Q: What does GGA-PBEsol give for ZrMn<sub>6</sub>Ge<sub>6</sub> in P6/mmm (↑↑ spin arrangement)?
A: The lattice parameter along the a axis is 5.044 Å, the c-axis lattice parameter is 8.021 Å, the crystallographic density D<sub>x</sub> is 8.047 g/cm3 and the mean NN distance is 2.509 Å.
Measurements on ZrMn6Ge6 (P6/mmm) find a = 5.155, c = 8.126 Å (powder, X-ray diffraction).

Task: estimate the PET-MAD-S 1.6 (machine-learned potential) result for WTiSi<sub>2</sub> in Pmn2<sub>1</sub> ((010)-plane biaxial strain: -1.2%) (remark: doubtful: it relaxed to a cell whose proportions differ from the given one's by over 8%).
Answer: atomic volume 14.1 Å3/atom

Q: What does PBE+U give for NaSrFe<sub>2</sub>F<sub>7</sub> in Imma?
A: The maximum site-projected spin moment is 3.790 μ_B.

Q: What does SCAN+rVV10 give for HfB<sub>12</sub> (hafnium dodecaboride) in Fm-3m?
A: The electronic density of states near the Fermi level (within about 0.4 eV) is 0.093 states/eV per atom.

Q: What does HISS give for MgNbCu<sub>2</sub> in Fm-3m?
A: The C<sub>44</sub> is 87.12 GPa, the ν<sub>VRH</sub> is 0.294, the isotropic aggregate V<sub>P</sub> is 5.572 km s⁻¹, the transverse wave speed c<sub>T</sub> in a polycrystalline solid is 3.010 km s⁻¹ and the Debye temperature from elastic constants is 407.2 K.

Q: What does r²SCAN give for Co3AsO8 in R-3m (at 5 GPa)?
A: The atomic volume is 9.9 Å3/atom.

Task: estimate the DFT-LDA result for SrV2O5 in Pmmn.
Answer: maximum site-projected spin moment 0.820 μ_B

Q: What does DFT-LDA give for fluorite-type tin(IV) oxide?
A: The electronic density of states near the Fermi level (within about 0.2 eV) is 0.052 states/eV per atom.

Task: estimate the HSE result for MgZnO2 in P3m1 (+1.5% uniaxial strain along [11-20]).
Answer: calculated E<sub>gap</sub> 3.48 eV
As measured, Mg0.5Zn0.5O (alloy) has a band gap of 4.5 eV (film).

Q: What does r2SCAN+rVV10 give for NbCo<sub>3</sub>Si<sub>5</sub> in I-4m2?
A: The calculated E<sub>gap</sub> is 0.00 eV.

Q: What does PET-MAD-S 1.6 (machine-learned potential) give for MgCd<sub>3</sub>SeTe<sub>3</sub> in P3m1?
A: The atomic volume is 33.2 Å3/atom.

Q: What does PBEsol+D3(BJ) give for anticotunnite dilithium sulfide?
A: The atomic volume is 13.4 Å3/atom.
Experiment gives Li2S (Fm-3m) a volume of 15.62 Å³/atom (diffraction).

Task: estimate the PET-OMAD-S (machine-learned potential) result for Cs<sub>2</sub>LiBiCl<sub>6</sub> in Fm-3m.
Answer: G<sub>VRH</sub> 11.23 GPa, polycrystalline Young's modulus (Hill) 28.77 GPa, C<sub>11</sub> 36.15 GPa, C<sub>12</sub> 14.77 GPa, C<sub>44</sub> 11.61 GPa and ν<sub>VRH</sub> 0.281

Task: estimate the r²SCAN result for wolframite-type indium orthoniobate (+1.5% strain along [010], no Poisson relaxation) (remark: doubtful).
Answer: reciprocal of the direction-averaged inverse hole effective mass 2.030 m₀

Q: What does PET-OMAD-S (machine-learned potential) give for BeHgGe2As4 in P1?
A: The transverse wave speed c<sub>T</sub> in a polycrystalline solid is 2.319 km s⁻¹ and the Debye temperature from elastic constants is 273.9 K.

Q: What does r2SCAN0 give for Hf3ZrS8 in R-3m?
A: The calculated E<sub>gap</sub> is 2.59 eV.